Computed values

Compound  Space group  Case  Method  Remark  Result  experiment
Cl6 Hg1 Rb1 Tl1  No. 149  neutral Li in an interstitial position, 27-atom supercell  HSE  -  calculated max. energy gap near E_F 2.632 eV; calculated highest occupied to lowest unoccupied eigenvalue gap 0.000 eV; maximum site-projected spin moment 0.113 μ_B  -
Cl4 Hg1 Ti2  No. 2  substitutional Se impurity at the Cl site (site 2 of 2), 1/16 substitution  HISS  doubtful: the cells may be in different spin or electronic states, so their differences needn't come from the stated change  calculated max. energy gap near E_F 1.104 eV; calculated highest occupied to lowest unoccupied eigenvalue gap 1.104 eV  -
Cu1 P1 S3  No. 136  -  HSE  -  calculated max. energy gap near E_F 2.345 eV; calculated highest occupied to lowest unoccupied eigenvalue gap 2.345 eV  band gap = 2.2 eV (298 K, UV-vis diffuse reflectance)
Li1 O4 Rb2 V1  No. 36  neutral O-site vacancy (site 3 of 3), 32-atom supercell  MS-PBEl  -  calculated max. energy gap near E_F 2.601 eV; calculated highest occupied to lowest unoccupied eigenvalue gap 1.725 eV  Li1 O4 Rb2 V1 (Cmc21): optical gap = 3.8 eV (at an unstated temperature, by diffuse reflectance, on a polycrystalline sample)